First-principles data

Crystal & Symmetry & System & Functional & Remark & Result & measured \\
\hline
AlN$_3$Sc$_2$ & C2/m & C2/m-type order, 39% pairs of dissimilar atoms & RPBE & doubtful: it includes the strain energy of another functional's geometry & relative energy vs. the C2/m ordering with 44% heteroatomic pairs 2.183 meV per atom & - \\
cubic strontium tin oxide & - & +1% axial strain in the [001] direction & rigid-ion Morse (force field) & - & volume per atom 13.5 Å^3/atom & unstrained SrSnO3 (Pnma): volume = 13.07 Å³/atom (diffraction) \\
InN$_3$Y$_2$ & P$\bar{3}$m1 & - & DFT (PBE) & - & electron effective mass 0.42 m₀ & - \\
Ge$_2$HfO$_8$Si & C2/m & - & DFT (PBE) & - & calculated energy gap 2.40 eV & - \\
C$_3$Pb$_2$Si$_3$Sn$_2$ & P3m1 & - & rev-vdW-DF2 & - & ρ$_{calc}$ 6.831 g/cm3; average nearest-neighbor distance 2.187 Å; a 3.242 Å; lattice parameter c 20.62 Å; average first-shell bond length around the Pb site 3.094 Å & - \\
Mn$_2$Ni$_5$Pd & Pmmm & - & PET-OMat-S (machine-learned potential) & without LO-TO splitting & highest Γ-point phonon frequency 274 cm-1 & - \\
delafossite CuEuO$_2$ & - & - & DFT (LDA) & - & mean density of states in a window of roughly ±0.2 eV centred on E$_F$ 1.230 states/eV per atom; average Fermi velocity 0.952 10⁵ m/s; spin polarization P close to the Fermi level 100 %; maximum atom-resolved spin moment 6.145 Bohr magnetons & - \\
orthorhombic barium metatitanate & - & -1.6% axial strain in the [100] direction & DFT (PBE) & - & a 3.918 Å; b 5.854 Å; lattice parameter c 5.917 Å; ρ$_{calc}$ 5.706 g/cm3; average nearest-neighbor distance 2.059 Å; smallest first-neighbour distance of barium 2.786 Å & BaTiO3 (Amm2): a = 3.983, b = 5.675, c = 5.695 Å (diffraction, on the paper's own axes); unstrained BaTiO3 (P4mm): density = 6 g/cm³ (300 K) \\
Mo3ReS5Se3 & Pm & -0.75% biaxial strain in the (001) plane & GFN1-xTB (tight binding) & doubtful: it relaxed to a cell whose proportions differ from the given one's by over 8% & mean density of states in a window of roughly ±0.4 eV centred on E$_F$ 0.292 states/eV per atom; ΔE vs. the undeformed cell 0.975 meV per atom; ⟨σ$_∥$⟩ (tension positive) -1.006 GPa & - \\
BaZnOS & Cmcm & -1% uniaxial strain along [100] & DFT (r2SCAN) & - & ΔE vs. the undeformed cell 0.650 meV per atom; σ$_{uniaxial}$ (tensile > 0) -1.069 GPa & - \\
MoN$_2$Ti & P3m1 & - & DFT (PBE) & - & mean density of states in a window of roughly ±0.2 eV centred on E$_F$ 0.519 states/eV per atom; spin polarization P close to the Fermi level -9.40 %; maximum atom-resolved spin moment 0.234 Bohr magnetons & - \\
GeSiTi & Fdd2 & +0.5% axial strain in the [010] direction & DFT (PBEsol) & - & a 4.870 Å; b 8.659 Å; lattice parameter c 8.354 Å; ρ$_{calc}$ 5.603 g/cm3; average nearest-neighbor distance 2.576 Å; smallest first-neighbour distance of silicon 2.575 Å & - \\
Ga$_4$SSe$_2$Te & Cm & -2.4% (001) biaxial strain & DFT (LDA) & - & ΔE vs. the undeformed cell 8.834 meV per atom; ⟨σ$_∥$⟩ (tension positive) -2.647 GPa & - \\
zincblende zinc monoselenide & F$\bar{4}$3m & - & DFT (PBEsol) & - & calculated E$_g$^dir 1.233 eV & band gap = 2.67 eV (300 K, direct) \\
B20 manganese silicide & P2$_1$3 & -0.5% (001) biaxial strain & vdW-DF-cx & - & mean density of states in a window of roughly ±0.2 eV centred on E$_F$ 0.679 states/eV per atom; spin polarization P close to the Fermi level -43.74 %; maximum atom-resolved spin moment 0.984 Bohr magnetons & unstrained MnSi (cubic B20, P213): ordered moment = 0.4 μB (for Mn, 0 K) \\
cubic tripotassium antimonide & Fm$\bar{3}$m & under 3 GPa & PET-OMAD-S (machine-learned potential) & - & frequency of the lowest Γ-point optical mode (negative values denote imaginary frequencies) 86.56 cm-1 & - \\